According to GFN1-xTB (tight binding), Mo4Se4TeS3 [Cm] has an electron effective mass of 0.92 m_e.
According to r2SCAN, YTaAg3Ga3 [P-4m2] (+1% biaxial strain in the (110) plane) has a mean atomic volume of 18.6 Å³/atom.
At the PBE+D3(BJ) level, Mo2SSe3 [P3m1] (+1.5% biaxial strain in the (0001) plane, other dimensions held) shows a frequency of the lowest Γ-point optical mode (negative values denote imaginary frequencies) of 28.76 cm^-1.
According to PBEsol, Co₃PtSi₄ [No. 146] has a mean atomic volume of 11.4 Å³/atom.
According to PBEsol, Hf₂PbBaO₆ [No. 123] has a bulk modulus of 178 GPa.
According to PET-OMat-S (machine-learned potential), ordered ScVGe₀.₅Si₀.₅ [No. 99] (uniaxially strained by -1% along [100]) has an E_strain of -0.118 meV per atom and a σ (uniaxial, tension positive) of 0.177 GPa.
According to LDA, Sn2GeSi7 [Imm2] (+3% shear strain between [001] and [100]) has an E_strain of 3.772 meV per atom and a tangential stress of 1.847 GPa.
According to PBEsol, Ni₃PdSi₄ [No. 6] has a ΔEf of -0.58 eV per atom.
At the PBE level, ordered Sn₀.₅Si₁.₅GeC [No. 156] shows a mean atomic volume of 16.1 Å³/atom.
At the PBE+U level, WCoSr₄O₈ [No. 65] shows a ΔEf of -2.74 eV per atom.
Experiment gives SiC (3C, F-43m) a smallest direct gap of 6.0 eV (298 K). At the HSE06@PBE level, 4H-SiC [P63mc] shows a calculated direct band gap of 4.411 eV.
At the PBE level, tetragonal TiBaO₃ [No. 99] (uniaxially strained by -4.5% along [001]) (remark: doubtful) shows a directionally averaged hole effective mass (harmonic mean) of 1.157 m_e.
At the r2SCAN level, spinel Co₂CuS₄ shows a frequency of the lowest Γ-point optical mode (negative values denote imaginary frequencies) of 139.7 cm^-1.
According to vdW-DF-cx, PbSi₃C₂Ge₂ [No. 6] has a density of states within about 0.2 eV of the Fermi energy of 0.296 states/eV per atom.
At the LDA level, Ni₂PtFe [No. 47] shows a magnetic moment per atom of 1.02 Bohr magnetons per atom.
When InTe (P63/mmc) is measured, the band gap is 1.8 eV (film, 2 layers, scanning tunnelling spectroscopy). According to PBE0, InTe [No. 194] (uniaxially strained by -0.75% along [112̄0]) has a calculated direct band gap of 1.578 eV.
At the PBE+D3(BJ) level, NbW2MoS8 [Pmm2] shows a mean atomic volume of 17.6 Å³/atom.
At the LDA (VWN) level, cubic perovskite YAlO3 [Pm-3m] (at 7.5 GPa) shows a directionally averaged hole effective mass (harmonic mean) of 0.758 m_e.
At the LDA level, In3Ga [Cmmm] (at 4 GPa) shows a frequency of the lowest Γ-point optical mode (negative values denote imaginary frequencies) of 29.64 cm^-1.
According to PBEsol+D3(BJ), ordered Cd₀.₂₅Hg₀.₂₅Zn₀.₅S [No. 156] ((0001) biaxial strain, ε = +1%) has an electron effective mass of 0.12 m_e.
According to PBEsol, BiVTe4 [P2/m] has a lattice parameter along the a axis of 5.983 Å, a length of lattice vector b of 3.786 Å, a unit-cell parameter c of 7.607 Å, a crystal density of 7.447 g/cm^3, a ⟨dNN⟩ of 2.742 Å and a cell angle beta (conventional cell) of 94.59 °.
According to MACE-MPA-0 (machine-learned potential), Sn₃Ba₂ [No. 71] has a ΔEf of -0.59 eV per atom.
According to HSE06@PBE, a sheet of Mg2H2O3 (+3% biaxial strain in its plane) has an ionization potential of 5.20 eV.
According to HSE06@PBE, AlB₂N₂P [No. 8] has a calculated direct band gap of 2.921 eV.